| formula | space group | case | functional | remark | result | measured |
|---|---|---|---|---|---|---|
| Ti3Co3Ge2Si | P-6 | - | GGA-PBEsol | - | density of states within about 0.2 eV of the Fermi level 0.777 states/eV per atom | - |
| Mg2SnGeO6 | R3 | -1% uniaxial strain along [11-20] | HSE06@PBE | - | theoretical band gap 4.7 eV | - |
| CaMgF4 | P4/mmm, No. 123 | (100)-plane biaxial strain: -2% | PW91 | - | theoretical band gap 6.3 eV | - |
| CaMgSeTe | R3m, No. 160 | - | GGA-PBE | - | electron effective mass 0.18 m_e | - |
| ordered ZnSe0.75Te0.25 | Cm, No. 8 | [010] axis strained uniaxially by +3% | GGA-PBE | - | lattice constant a 13.67 Å; lattice constant b 4.266 Å; lattice constant c 7.082 Å; density 5.128 g/cm³; mean distance to the nearest neighbour 2.505 Å; shortest distance from Te to its first shell of neighbours 2.635 Å | - |
| CaSnTi2O6 | P4/mmm, No. 123 | - | GGA-PBE | - | formation energy -2.7 eV/atom | - |
| NaFeAs | P4/nmm, No. 129 | [001] axis strained uniaxially by +2% | DFT-LDA | doubtful | density of states within about 0.2 eV of the Fermi level 0.516 states/eV per atom | - |
| MgCoO2 | Pmc21, No. 26 | - | GGA-PBEsol | - | lattice constant a 3.237 Å; lattice constant b 5.552 Å; lattice constant c 5.144 Å; density 4.140 g/cm³; mean distance to the nearest neighbour 1.949 Å; shortest distance from O to its first shell of neighbours 1.944 Å | - |
| Zn4S2SeTe | Pmm2, No. 25 | - | TPSS | - | formation energy -0.6 eV/atom | - |
| SiZrCN | P4/mmm | - | GGA-PBE | - | elastic Debye temperature 776.0 K | - |
| CoCu | P4/nmm, No. 129 | - | GGA-PBEsol | - | longitudinal speed of sound in a polycrystal 5.598 km/s; transverse speed of sound in a polycrystal 2.873 km/s; elastic Debye temperature 432.6 K | - |
| purple plague (AuAl2) | Fm-3m, No. 225 | - | SevenNet-0 (machine-learned potential) | - | bulk modulus 107 GPa | - |
| tetragonal SiS2 | I-42d, No. 122 | - | HSEsol | - | theoretical band gap 3.9 eV | - |
| Fe5Co2PdNi2 | P4/mmm, No. 123 | at 2 GPa | PET-OMat-S (machine-learned potential) | - | volume 12 Å³/atom | - |
| CoNiO4 | - | atomically thin sheet | WC | - | density of states within about 0.2 eV of the Fermi level 0.446 states/eV per atom; spin polarisation near the Fermi level -91.81 %; largest spin moment on one atom 0.755 μB | - |
| ordered GaP0.8As0.2 | R3m, No. 160 | - | GGA-PBEsol | - | theoretical smallest direct gap 1.270 eV | GaP0.8As0.2 (alloy, F-43m): smallest direct gap 2.44 eV (polycrystal, 1e+17 carriers per cm³, 300 K, electroreflectance) |
| GaSb-I | - | [110] axis strained uniaxially by +1% | MACE-MPA-0 (machine-learned potential) | without LO-TO splitting | highest zone-center phonon 199 cm-1 | GaSb (F-43m): highest zone-centre phonon 226 cm⁻¹ (by Raman scattering, on a bulk sample) |
| ScInN2 | P4/mmm | - | r2SCAN meta-GGA | - | volume 12 Å³/atom | - |
| NiO | P42/mnm | - | GGA-PBEsol | - | lowest optical phonon at the zone centre (negative if imaginary) 55.06 cm⁻¹ | - |
| InAlNSb | P3m1, No. 156 | [0001] axis strained uniaxially by -1% | DFT-LDA | - | density of states within about 0.2 eV of the Fermi level 0.218 states/eV per atom; energy relative to the unstrained cell 0.706 meV/atom; uniaxial stress, positive in tension -1.261 GPa | - |
| chalcopyrite MgSiN2 | I-42d, No. 122 | [001] axis strained uniaxially by -1.6% | GGA-PBE | - | theoretical band gap 3.5 eV | unstrained MgSiN2 (Pna21): band gap 5.6 eV (X-ray emission and absorption) |
| CuPt-ordered GaAs0.5Sb0.5 | R3m, No. 160 | [1-100] axis strained uniaxially by -3% | DFT-LDA | - | volume 25 Å³/atom | - |
| ordered W0.5Mo0.5 | R3, No. 146 | (10-10) biaxial strain, ε∥ = -3.6%, ε⊥ = 0 | r2SCAN meta-GGA | - | density of states within about 0.2 eV of the Fermi level 0.453 states/eV per atom; energy relative to the unstrained cell 96.62 meV/atom; mean in-plane stress, positive in tension -28.61 GPa | - |
| ordered Rb0.4K0.6Cl | C2/m, No. 12 | - | SevenNet-0+D3(BJ) (machine-learned potential) | - | bulk modulus 22 GPa | - |